DFT results

Within HSE, La2LuV3O12 [No. 15] (temperature: 300) is found to have a HSE06 lattice thermal conductivity κ_lat in the c direction at 300 K from the phonon Boltzmann equation of 2.36 W/mK. In2C3Te3 [No. 156] (temperature: 300) was studied in HSE06+D3, where its HSE06 lattice thermal conductivity κ_lat in the c direction at 300 K from the phonon Boltzmann equation equals 0.58 W/mK. Within HSE, B3 BeTe (temperature: 300) is found to have a HSE06 lattice thermal conductivity κ_lat in the c direction at 300 K from the phonon Boltzmann equation of 87.17 W/mK. Within HSE, La2(SO4)(SeO3)2 [No. 15] (temperature: 300) is found to have a HSE06 lattice thermal conductivity κ_lat in the c direction at 300 K from the phonon Boltzmann equation of 1.08 W/mK. SrPbDyTaO6 [No. 14] (temperature: 300) was studied in HSE, where its HSE06 lattice thermal conductivity κ_lat in the c direction at 300 K from the phonon Boltzmann equation equals 1.46 W/mK. Within HSE, Be3V2O8 [No. 5] (temperature: 300) is found to have a HSE06 lattice thermal conductivity κ_lat in the c direction at 300 K from the phonon Boltzmann equation of 9.23 W/mK. Within HSE, layered LiCoO2 [R-3m] (temperature: 300) is found to have a HSE06 lattice thermal conductivity κ_lat in the c direction at 300 K from the phonon Boltzmann equation of 7.57 W/mK. Experimentally, it has a thermal conductivity of 4 W/(m K) (polycrystal, 280 K, steady-state). MgGaAlSiN4 [No. 82] (temperature: 300) was studied in HSE, where its HSE06 lattice thermal conductivity κ_lat in the c direction at 300 K from the phonon Boltzmann equation equals 68.19 W/mK. Within HSE, TaBO4 [No. 141] (temperature: 300) is found to have a HSE06 lattice thermal conductivity κ_lat in the c direction at 300 K from the phonon Boltzmann equation of 55.82 W/mK. Within HSE, Si2ON2 [No. 44] (temperature: 300) is found to have a HSE06 lattice thermal conductivity κ_lat in the c direction at 300 K from the phonon Boltzmann equation of 76.04 W/mK. Within HSE, MgSc2O4 [Fd-3m] (temperature: 300) is found to have a HSE06 lattice thermal conductivity κ_lat in the c direction at 300 K from the phonon Boltzmann equation of 23.13 W/mK. Within HSE, CdAu2SnS4 [C2/c] (temperature: 300) is found to have a HSE06 lattice thermal conductivity κ_lat in the c direction at 300 K from the phonon Boltzmann equation of 2.54 W/mK.